DFT results

Formula; Space group; System; Method; Remark; Result; expt.
MnIr3; P4/mmm; +1.5% biaxial strain in the (110) plane; PBEsol; not the ground state; "lattice parameter along the a axis 3.786 Å; length of lattice vector c 3.833 Å; theoretical density 19.09 g cm⁻³; mean NN distance 2.648 Å; shortest bond length from Mn to its first coordination sphere 2.648 Å; largest Mn–ligand distance in the first coordination shell 2.706 Å"; -
ytterbium oxychloride (YbOCl); R-3m, no. 166; under 6 GPa; r2SCAN+D3(BJ); -; "lattice parameter along the a axis 3.653 Å; length of lattice vector c 25.91 Å; theoretical density 7.470 g cm⁻³; mean NN distance 2.357 Å; shortest bond length from Cl to its first coordination sphere 2.698 Å; largest Cl–ligand distance in the first coordination shell 2.698 Å"; YbOCl (R-3m) at ambient pressure: a = 3.725, c = 27.84 Å (powder, X-ray diffraction)
Ta2AlCo5; C222; -; r²SCAN; -; "lattice parameter along the a axis 5.151 Å; lattice parameter b 7.533 Å; length of lattice vector c 5.202 Å; theoretical density 11.24 g cm⁻³; mean NN distance 2.524 Å; shortest bond length from Al to its first coordination sphere 2.533 Å"; -
YVO4; I41/amd; -; r²SCAN; -; "lattice parameter along the a axis 7.131 Å; length of lattice vector c 6.296 Å; theoretical density 4.229 g cm⁻³; mean NN distance 1.810 Å; average distance from V to its 4 nearest neighbors 1.711 Å"; a = 7.119, c = 6.293 Å (zircon type, X-ray diffraction), density 4.22 g/cm³ (298 K)